Benchmark for Ga(IO3)3 (P63)

Volume. Calculations give 14.5 Å³/atom with r2SCAN+D3(BJ)-ATM, 15.02 Å³/atom with HSE06, 14.2 Å³/atom with r2SCAN+rVV10, 14.9 Å³/atom with CHGNet 0.3.0 (machine-learned potential), 15.45 Å³/atom with SevenNet-l3i5 (machine-learned potential), 14.73 Å³/atom with r²SCAN, 14.21 Å³/atom with HSE06+D3, 15.38 Å³/atom with MACE-MPA-0 (machine-learned potential), 15.41 Å³/atom with SevenNet-0 (machine-learned potential), 15.47 Å³/atom with PBE and 14.23 Å³/atom with PBEsol. Experiment gives 14.56 Å³/atom (290 K, diffraction).

Band gap. Calculations give 5.97 eV with DD-r2SCANH with spin-orbit coupling, 4.96 eV with HSE06+D3, 6.96 eV with QSGW, 3.95 eV with r2SCAN+D3(BJ)-ATM, 3.24 eV with PW91, 3.00 eV with LDA, 3.11 eV with PBEsol, 3.88 eV with r2SCAN+rVV10, 4.22 eV with HSE03, 4.67 eV with HSE06@PBE, 5.66 eV with PBE0, 4.91 eV with HSE06, 3.30 eV with PBE and 3.96 eV with r²SCAN. In the lab it is 3.94 eV (optical gap, at an unstated temperature, by optical measurement).

Lattice constant a. Calculations give 9.216 Å with PBE, 9.126 Å with r²SCAN and 9.056 Å with PBEsol. Measurements give 9.092 Å (290 K, diffraction).